Computed values

formula, symmetry, case, lab value, method, remark, result
TiGeF6, R3, (01-12) surface plane, -, r2SCAN meta-GGA, -, surface energy σ 0.15 J m-2
CsCaSb, P4/nmm, (001) surface plane, -, r2SCAN+rVV10, -, ionization energy (IE) calculated with a semilocal XC functional 2.48 eV; semilocal electron affinity χ = E_vac − E_C 0.45 eV
SrV2O5, Pmmn, (201) surface, -, r2SCAN meta-GGA, -, surface energy σ 0.85 J m-2
Cu6AgAu5, C2/m, (001) surface plane, -, r2SCAN meta-GGA, -, surface energy σ 1.07 J m-2
Ba3ZnO, I4/mcm, -, -, r2SCAN meta-GGA, -, magnetic moment per atom 0.00 μB/atom
LiNi2Sb, Fm-3m, -, -, HSEsol, -, density 8.13 g/cm³; E_hull (compound itself excluded from the hull) -6 meV per atom
Dy4O5S, P-3m1, -, -, r2SCAN meta-GGA, -, cell volume per atom 14.8 Å³ per atom
La2Ru, Pnma, -, -, r2SCAN meta-GGA, -, bulk modulus B 47 GPa
Mg7Sn9F48, R-3, -, -, r2SCAN meta-GGA, -, formation energy -3.09 eV per atom
HfTi4N5, P6_3/mmc, -, "Ti0.8Hf0.2N (alloy, Fm-3m): Young's modulus 447 GPa (film, Berkovich nanoindentation)", r2SCAN meta-GGA, -, shear modulus 192 GPa; E 472 GPa
MgAl2As2, P6_3/mmc, -, -, r2SCAN meta-GGA, -, magnetic moment per atom 0.00 μB/atom
Ca10Ti9H4O26, Pm, -, -, r2SCANh, -, calculated VBM–CBM gap 3.14 eV
TiRe2Si2, I4/mmm, -, -, r2SCAN meta-GGA, -, shear modulus 182 GPa; E 442 GPa
AgCu3O4, P2/m, (001) surface, -, RPBE, "on (001), next to Ag and O", "E_a(H2(g) dissociative adsorption, RPBE) 0.72 eV; RPBE transition-state energy for H2 dissociation 0.72 eV; E_ads(dissociated H2, adjacent fragments, RPBE) -0.13 eV"
CaNiVO5, C2/c, -, -, r2SCAN+U, -, density 4.02 g/cm³; E_hull (compound itself excluded from the hull) 67 meV per atom; DOS(E_F) 0.07 per eV per atom
zircon-type calcium chromate(VI), -, -, -, r2SCAN+rVV10, -, magnetic moment per atom 0.00 μB/atom
Tl2In2SeS3, C2/c, -, -, r2SCAN meta-GGA, -, optical dielectric constant calculated with r2SCAN 6.79
Ni17Rh2O20, P-1, -, -, r2SCAN+U, -, cell volume per atom 9.4 Å³ per atom
costibite CoSbS, Pmn21, "(110) surface, no spin", -, r2SCAN meta-GGA, -, valence band maximum below the vacuum level 4.80 eV
TaS2Cl2, Fddd, -, -, G0W0 from r2SCAN (with r2SCAN's spin-orbit coupling added), -, "calculated G0W0+SOC direct band gap 2.84 eV; calculated direct QP gap minus fundamental QP gap (G_0W_0, SOC included) 0.02 eV"
Hf2ZnGeSi2Se, P4/nmm, -, -, r2SCAN meta-GGA, -, shear modulus 79 GPa; E 194 GPa
Ti2(SO4)(OH)6, C2/c, -, -, r2SCAN meta-GGA, -, cell volume per atom 10.5 Å³ per atom
LaAl3C3, Pnma, (111) surface plane, -, r2SCAN meta-GGA, -, surface energy σ 1.28 J m-2
Ni2Rh3, P2_1/m, -, -, r2SCAN meta-GGA, -, bulk modulus B 230 GPa
Bi25BO40, P23, -, -, "a learned potential, on slabs that it relaxed and DFT didn't", -, "area-weighted surface energy of the Wulff shape (MLIP-relaxed slabs, no DFT relaxation) 0.63 J m-2; area fraction of the dominant facet family in the Wulff shape (MLIP-relaxed slabs, no DFT relaxation) 53 %; flatness of the equilibrium crystal shape from slabs relaxed with a machine-learning potential rather than DFT 1; Wulff shape elongation (MLIP-relaxed slabs, no DFT relaxation) 1; ECS sphericity from MLFF-relaxed slabs without DFT relaxation 0.95"
Cu3As5TeO18, P321, -, -, r2SCAN meta-GGA, -, magnetic moment per atom 0.07 μB/atom
KSbO2, C2/c, (010) surface, -, r2SCAN+rVV10, -, surface energy σ 0.28 J m-2
KCuHfTeSe2, Cmcm, -, -, r2SCAN+rVV10, -, cell volume per atom 25.9 Å³ per atom
Ir3AuSn4, Pmn2_1, "(010) surface plane, slab: large", -, "learned potential, on a structure that it relaxed and DFT didn't", -, "machine-learning force field (MLFF) adsorption energy ΔE_ads of H at a geometry relaxed only with the MLFF -0.24 eV; machine-learning force field (MLFF) adsorption energy ΔE_ads of S at a geometry relaxed only with the MLFF -0.21 eV; ΔE_H* − ΔE_S* (ML potential, geometry relaxed by the same potential and not by DFT) -0.03 eV"
apatite-type barium vanadate chloride, -, -, -, r2SCAN+U, -, magnetic moment per atom 0.00 μB/atom
brownmillerite-type Sr2Fe2O5, Ima2, -, "Sr2Fe2O5 (Pnma): ordered moment 4.5 μB (for Fe, 77 K)", r2SCAN+U, -, maximum on-site magnetic moment 3.89 Bohr magnetons; spontaneous magnetization 0.00 T; energy of the lowest non-ferromagnetic order relative to the ferromagnetic state -238.4 meV per magnetic atom
Hf15Ga5Sn4, Cmcm, -, -, r2SCAN meta-GGA, -, magnetic moment per atom 0.00 μB/atom